Calculations on monoclinic erbium chloride (C2/m) with r2SCAN+D4 yield a cell parameter a of 6.784 angstrom, a cell parameter along the b axis of 11.712 angstrom, a lattice parameter c of 6.422 angstrom and a β angle of 110.33 °.
Calculations on chalcopyrite cadmium germanium arsenide with revTPSS yield a cell parameter a of 5.990 angstrom and a lattice parameter c of 11.289 angstrom. As measured, it has a = 5.945, c = 11.215 Å (tetragonal chalcopyrite, high-resolution XRD).
With BLYP, we obtain for spinel cadmium chromite a cell parameter a of 8.768 angstrom. In the lab, it shows a = 8.6 Å (H1_1 (spinel type), diffraction).
Calculations on Rh2Si (Pnma) with revTPSS yield a cell parameter a of 5.332 angstrom, a cell parameter along the b axis of 3.926 angstrom and a lattice parameter c of 7.414 angstrom. Experimentally, it has a = 5.41, b = 3.93, c = 7.38 Å (X-ray diffraction, on the paper's own axes).
Calculations on anti-CdI2-type tantalum hemicarbide with optB88-vdW yield a cell parameter a of 3.121 angstrom and a lattice parameter c of 4.952 angstrom. Experiment gives Ta2C (P-3m1) a = 3.091 Å (α, hexagonal).
Calculations on orthorhombic strontium hydroxide (Pnma) with vdW-DF-cx yield a cell parameter a of 9.801 angstrom, a cell parameter along the b axis of 3.892 angstrom and a lattice parameter c of 5.994 angstrom.
Calculations on hcp cadmium with rVV10 yield a cell parameter a of 3.058 angstrom and a lattice parameter c of 5.729 angstrom. When Cd (P63/mmc) is measured, a = 2.97, c = 5.61 Å (hcp, 298 K).
Calculations on monoclinic copper germanium sulfide with RPBE yield a cell parameter a of 6.572 angstrom, a cell parameter along the b axis of 11.461 angstrom, a lattice parameter c of 6.615 angstrom and a β angle of 109.15 °. As measured, it has a = 5.3 Å (on the paper's own axes).
Calculations on α-MnS (Fm-3m) with DFT (r2SCAN) yield a cell parameter a of 5.169 angstrom. Experiment gives it a = 5.224 Å (face-centred cubic).
Calculations on monoclinic InSb2S4Cl (C2/m) with DFT (LDA) yield a cell parameter a of 19.499 angstrom, a cell parameter along the b axis of 3.816 angstrom, a lattice parameter c of 11.172 angstrom and a β angle of 118.49 °. Measurements on it find a = 19.877, b = 3.852, c = 11.484 Å (293 K, X-ray diffraction, on the paper's own axes).
With r2SCAN+rVV10, we obtain for half-Heusler BiPtLu (F-43m) a cell parameter a of 6.590 angstrom. When BiPtLu (F-43m) is measured, a = 6.578 Å (single crystal, X-ray diffraction).
Calculations on cubic titanium tetrabromide with vdW-DF-cx yield a cell parameter a of 11.252 angstrom. Experimentally, it has a = 11.27 Å (D1_1 (SnI4 type), diffraction).
Calculations on spinel tin nitride with DFT (PBE) yield a cell parameter a of 9.136 angstrom. As measured, it has a = 9.014 Å (powder X-ray diffraction).
Calculations on rock-salt magnesium oxide with optB88-vdW yield a cell parameter a of 4.230 angstrom. In experiments on it, a = 4.21 Å (face-centered cubic, single crystal).
With HSEsol, we obtain for potassium blue bronze (Mo10K3O30) a cell parameter a of 18.466 angstrom, a cell parameter along the b axis of 7.473 angstrom, a lattice parameter c of 9.976 angstrom and a β angle of 119.11 °.
Calculations on LaPd2As2 (I4/mmm) with rVV10 yield a cell parameter a of 4.402 angstrom and a lattice parameter c of 10.597 angstrom.